DFT results

In the lab, bulk GaAs0.6P0.4 (alloy, F-43m) shows a band gap of 1.91 eV (300 K). Within HSE06@PBE, a (100)-oriented surface of Ga5P2As3 (Imm2, #44) (7.9 Å slab) (remark: doubtful: the k-points may have missed a band edge, or a crossing of bands) is found to have a calculated band gap of 1.77 eV.
the gallium scandium nitride GaSc3N4 (Pm, #6) was studied in PBE, where its calculated band gap equals 1.19 eV.
The (010) surface of Ga2AlAs3 (Imm2) (12.1 Å film) was studied in MS2, where its calculated band gap equals 1.11 eV.
Within HSE03, a (11-20)-oriented surface of Zn3BeS3Se (P3m1, #156) (5.6 Å slab) is found to have a calculated band gap of 3.46 eV.
A (110)-oriented surface of Ru2IrNi2Al5 intermetallic (P4mm, #99) (6.3 Å slab) was studied in PBEsol, where its calculated band gap equals 0.00 eV.
Na2MgCl4 (Pbam) was studied in HSE06@PBE, where its calculated band gap equals 6.40 eV.
Within r2SCAN0, a (010)-oriented surface of scandium aluminum gallium nitride Sc4AlGaN6 (C2/m, #12) (9.2 Å slab) is found to have a calculated band gap of 2.94 eV.
Within PBE, a (100)-oriented surface of calcium gallium silicide CaGa3Si (I4mm, #107) (6.8 Å slab) is found to have a calculated band gap of 0.00 eV.
Within PBE+D3(BJ), S-phase Al2CuMg is found to have a calculated band gap of 0.00 eV.
Measurements on Al0.5In0.5P (alloy, F-43m) find a smallest direct gap of 2.61 eV (film, 6e+17 carriers per cm³, p-type cladding layer in laser structure, photoreflectance). Within HSE06@PBE, a (100)-oriented surface of indium aluminum phosphide InAlP2 (P-4m2, #115) (18.0 Å slab) is found to have a calculated band gap of 1.76 eV.
the platinum cobalt iridium silicide Pt6CoIrSi8 (Cm, #8) was studied in PBEsol, where its calculated band gap equals 0.00 eV.
Within LDA (VWN), a (110)-oriented surface of FeCu intermetallic (P4/mmm, #123) (3.5 Å slab) is found to have a calculated band gap of 0.00 eV.
In the lab, bulk Sb2Se1.5Te1.5 (alloy) shows an optical gap of 0.09 eV (optical properties). Within HSEsol, the (010) surface of Sb4Se3Te3 (C2/m) (8.3 Å film) is found to have a calculated band gap of 1.13 eV.
Measurements on bulk Ag2Se (orthorhombic, P212121) find a band gap of 0.15 eV. A (010)-oriented surface of disilver selenide (Cmcm, #63) (15.5 Å slab) was studied in PBEsol, where its calculated band gap equals 0.62 eV.
Experiment gives bulk AlP (F-43m) a band gap of 2.45 eV (300 K, indirect absorption edge). A (110)-oriented surface of cubic aluminum monophosphide (9.7 Å slab) was studied in HSE06, where its calculated band gap equals 1.65 eV.
A (11-20)-oriented surface of aluminium diboride (P6/mmm, #191) (6.0 Å slab) was studied in rSCAN, where its calculated band gap equals 0.00 eV.